DFT-PBEsol predicts that trigonal Pb3Ge2Sn [No. 156] has a D(E) averaged from about 0.2 eV below to about 0.2 eV above E_F of 0.199 states/eV per atom.
DFT (r2SCAN) predicts that trigonal CV2 [No. 164] has a lowest zone-centre optic mode frequency (negative when imaginary) of 217.1 1/cm.
DFT-PBEsol gives Ni6BAs2 [P-62m] (on the lattice of Ni6BSi2) a D(E) averaged from about 0.2 eV below to about 0.2 eV above E_F of 0.188 states/eV per atom.
PET-OMAD-S (machine-learned potential) predicts that In3AsSb2 [Imm2] (+2.25% biaxial strain in the (001) plane) has a lowest zone-centre optic mode frequency (negative when imaginary) of 40.10 1/cm.
DFT-PBE gives monoclinic Ag2CuSn [No. 11] (ε_[001] = +1%, uniaxial) a cell volume per atom of 17.8 Å³ per atom.
As measured, unstrained Cu (Fm-3m) has a volume of 11.81 Å³/atom (diffraction). r²SCAN+rVV10 predicts that hcp Cu [P63/mmc] (-1.6% biaxial strain in the (0001) plane) has a cell volume per atom of 11.1 Å³ per atom.
DFT-PBE gives tetragonal InGaAl2N4 [No. 111] (ε_[100] = +2%, uniaxial) a calculated E_gap of 1.70 eV.
PBEsol+D3(BJ) gives trigonal In8Te2Se3S3 [No. 156] a cell volume per atom of 27.4 Å³ per atom.
DFT-PBE gives Rh2O3 [R-3c] (+0.5% biaxial strain in the (10-10) plane) (remark: doubtful) a conduction-band effective mass of 2.63 m_e.
DFT (LDA) gives monoclinic InGa2AlSb4 [No. 8] (remark: doubtful) a θ_D^el of 236.9 K.
In the lab, Cu2O (Pn-3m) shows a band gap of 2.1 eV (cuprite). GW (G₀W₀@PBE) gives cuprite red copper oxide a calculated E_g (direct) of 1.237 eV.
HSE06@PBE predicts that BeMg3O4 [P3m1] has a calculated E_g (direct) of 5.691 eV.
MACE-MPA-0 (machine-learned potential) predicts that tetragonal Pb2NbZrO6 [No. 123] (remark: without LO-TO splitting) has a highest Γ-point phonon frequency of 615 1/cm.
PET-MAD-S 1.6 (machine-learned potential) gives δ′-Ti2N [I41/amd] (-2.4% biaxial strain in the (001) plane, other dimensions held) an E_strained − E_unstrained of 22.79 meV/atom and an average in-plane normal stress (+ tensile, − compressive) of -12.85 GPa.
DFT-PBE gives a sheet of boron monophosphide an electron affinity (EA) of 4.22 eV.
DFT-PBEsol gives monoclinic CdMnPI [No. 8] (biaxially strained by -1% in the (001) plane) (remark: doubtful) a lattice constant c of 7.984 Å and a longest center-to-vertex distance in the P coordination polyhedron of 2.649 Å.
DFT (r2SCAN) predicts that monoclinic Sn2SeH2 [No. 12] (remark: doubtful: it includes the strain energy of another functional's geometry) has a formation energy from the elements of 0.05 eV atom⁻¹.
DFT-PBE gives trigonal RuCoNiGe6 [No. 156] (remark: doubtful: it includes the strain energy of another functional's geometry) a formation energy from the elements of -0.11 eV atom⁻¹.
DFT (r2SCAN) predicts that tetragonal BaSrNb2O6 [No. 123] (under 10 GPa) has a calculated E_gap of 0.00 eV.
DFT (r2SCAN) predicts that YRh2Si2 [I4/mmm] (at 6 GPa) has a volumetric strain of -3.298 %.
HSEsol gives rhombohedral ReAg2Cl6 [No. 148] (remark: not the ground state) a largest on-site spin moment of 1.851 Bohr magnetons.
rev-vdW-DF2 gives rhombohedral Li2Au [No. 160] a formation energy from the elements of -0.24 eV atom⁻¹.
MACE-MPA-0+D3(BJ) (machine-learned potential) gives cubic NaSrIn3P4 [No. 215] a G_Hill of 10.67 GPa, a polycrystalline Young's modulus (Hill) of 29.99 GPa, a single-crystal elastic constant C11 of 69.64 GPa, a single-crystal elastic constant C12 of 44.39 GPa, a single-crystal elastic constant C44 of 9.53 GPa and a polycrystalline Poisson's ratio ν (Hill average) of 0.405.
DFT-PBE gives trigonal TaSi3C4 [No. 156] a lowest zone-centre optic mode frequency (negative when imaginary) of 86.67 1/cm.